* C$_{10}$H$_{34}$N$_{4}$Na$_{2}$O$_{22}$P$_{4}$ (P$\bar{1}$): rVV10 (remark: doubtful: the cell isn't fully relaxed) volume per atom 8.9 Å³/atom; vs lab value: volume = 8.98 Å³/atom (193 K, diffraction)
* C2 Ta3 (Cmcm): PBEsol volume per atom 12.3 Å³/atom
* alpha-Li$_{3}$N, ε$_{biax}$ = +2% in the (0001) plane: AM05 volume per atom 11.5 Å³/atom; vs lab value: unstrained Li3N (P6/mmm): volume = 11.36 Å³/atom (diffraction)
* Hf1 N2 Ti1 (R$\bar{3}$m): PET-OMat-S (machine-learned potential) volume per atom 10.7 Å³/atom
* Be1 Pb5 S4 Te2 (P3m1): PET-MAD-S 1.6 (machine-learned potential) volume per atom 34.3 Å³/atom
* Ga1 Ge1 Na1 O4 (I$\bar{4}$): MACE-MPA-0 (machine-learned potential) volume per atom 15.1 Å³/atom
* O1 Zr3 (R$\bar{3}$c): PBEsol volume per atom 17.4 Å³/atom; vs lab value: volume = 17.83 Å³/atom (diffraction)
* Mg1 Os2 Ta1 (P4/mmm): HISS+SOC volume per atom 15.3 Å³/atom